DFT results

* Ni2SnSb (space group Pmmn), Cd substituting for Sb, 1 in 8: WC density of states within about 0.4 eV of the Fermi energy 0.509 states/eV per atom
* TiIrCuAl6 (space group P4mm), neutral titanium-on-iridium antisite, 36-atom supercell: r²SCAN density of states within about 0.4 eV of the Fermi energy 0.436 states/eV per atom
* Au2Ag7InSn2 (space group Amm2): r²SCAN density of states within about 0.4 eV of the Fermi energy 0.298 states/eV per atom
* NiPtBi2 (space group P-3m1): r²SCAN+rVV10 formation energy from the elements -0.14 eV atom⁻¹
* Sc3Al2N5 (space group R-3m), C substituting for N (site 3 of 3), 1 in 20: PBEsol energy of substitution 4.22 eV
* ScPtPdNi (space group Pmmm), neutral nickel-on-scandium antisite, 32-atom cell, μi = μi(pure element): PBEsol formation enthalpy 3.49 eV
* Bi3SbS2Se4 (space group Pm): r²SCAN+D3(BJ) mass density 6.780 g/cc, mean nearest-neighbor separation 2.776 Å, a-axis length 7.070 Å, b lattice parameter 4.069 Å, unit-cell parameter c 9.892 Å, angle between the a and c axes of the conventional cell 103.7 degrees
* IrRhZnSi (space group F-43m): BEEF-vdW density of states within about 0.2 eV of the Fermi energy 0.470 states/eV per atom, mean Fermi velocity ⟨vF⟩ 3.948 10⁵ m/s
* In2SnO5 (space group Cmcm), (001) surface, 5.2 Å film: HSE12 calculated Eg 2.71 eV
* CuMn2Se4 (space group I41/amd), platinum replacing manganese, substitution level 1/8: HSE06 net magnetic moment of the simulation cell (spin only) 25 μ_B, highest spin moment of any atom 4.160 μ_B
* Sr4Mg3Ag (space group P4/mmm), (110)-oriented surface, 5.7-Å-thick slab: r²SCAN mean nearest-neighbor separation 3.329 Å, height difference between the highest and lowest nuclei in the film 4.333 Å, minimum nearest-neighbour distance 3.182 Å
* Ti5Co3Al2 (space group P4/mmm): PBEsol (remark: doubtful: it relaxed to a cell whose proportions differ from the given one's by over 8%) density of states within about 0.2 eV of the Fermi energy 0.949 states/eV per atom, spin polarization near EF 14.57 %, Hill shear modulus 60.14 GPa, Young's modulus (Voigt–Reuss–Hill average) 158.4 GPa, C11 217.5 GPa, C12 100.6 GPa
* CsUTiTe5 (space group Pmma): PBEsol average volume per atom 31.9 Å³ per atom
* Fe2Au4Pd3 (space group C2/m): PBEsol formation energy from the elements -0.02 eV atom⁻¹
* In5Ga3Te4Se4 (space group Cm), two-dimensional (2D) nanosheet, 2-layer: HSE12s calculated Eg 1.35 eV
* Hf5C4N (space group C2/m), (110) surface, 12.3 Å film: PBEsol specific surface energy 3.82 J/m2
* Ca4YIn5 (space group P4/mmm): r²SCAN density of states within about 0.2 eV of the Fermi energy 0.429 states/eV per atom
* La5CSe4 (space group I4), neutral hydrogen interstitial, 40-atom supercell: r²SCAN maximum atomic displacement in the host lattice 0.126 Å
* Ag3GaBi3S8 (space group R-3m), neutral native gallium interstitial, 30-atom supercell: r²SCAN density of states within about 0.4 eV of the Fermi energy 0.087 states/eV per atom
* BaIn2S2Se2 (space group Cccm), arsenic replacing sulfur, substitution level 1/8: LDA calculated energy separation between the highest filled and lowest empty states 0.199 eV
* NiCu2 (space group P-3m1), (0001)-oriented surface, 12.2-Å-thick slab: PBEsol density of states within about 0.2 eV of the Fermi energy 0.611 states/eV per atom
* Ca3Al2O6 (space group I4/mmm): PBEsol average volume per atom 11.4 Å³ per atom [observed: Ca3Al2O6 (Pm-3m): volume 13.43 Å³/atom (diffraction)]
* NbMn4P2 (space group P42/mnm), (100)-oriented surface, 6.7-Å-thick slab: MACE-MPA-0 (machine-learned potential) specific surface energy 1.94 J/m2
* Ag2Al7 (space group P-31m): LDA (remark: doubtful) density of states within about 0.2 eV of the Fermi energy 0.315 states/eV per atom
* Hg2ZnTe3 (space group P3m1), antimony replacing mercury (site 1 of 2), substitution level 1/8: WC (remark: doubtful: it includes the strain energy of another functional's geometry) energy of substitution 1.51 eV
* Ti12SnPb3 (space group Imm2): r²SCAN+rVV10 formation energy from the elements -0.20 eV atom⁻¹
* LiSrBi (space group P4/nmm): r²SCAN (remark: doubtful) electron effective mass 0.20 m_e
* Mg3Zn4O7 (space group Imm2), neutral Zn vacancy (site 2 of 2), 28-atom cell: LDA net magnetic moment of the simulation cell (spin only) 1.999 μ_B, highest spin moment of any atom 0.331 μ_B
* Tl2TcCl6 (space group Fm-3m), neutral technetium-on-thallium antisite, 36-atom cell, μi = μi(pure element): PBEsol (remark: doubtful: the cell's symmetry or starting geometry may have kept it from a lower structure) formation enthalpy 6.77 eV
* Na3NbSe4 (space group I-43m), neutral Se vacancy, 32-atom cell: vdW-DF2 net magnetic moment of the simulation cell (spin only) 1.95 μ_B, highest spin moment of any atom 0.994 μ_B
* NaCdAs (space group F-43m), (110)-oriented surface, 18.4-Å-thick slab: SCAN+rVV10 (remark: doubtful: it includes the strain energy of another functional's geometry) specific surface energy 0.49 J/m2
* Zn4S3Te (space group Amm2), neutral tellurium-on-sulfur antisite (site 2 of 2), 32-atom cell, μi = μi(pure element): PBEsol formation enthalpy 0.92 eV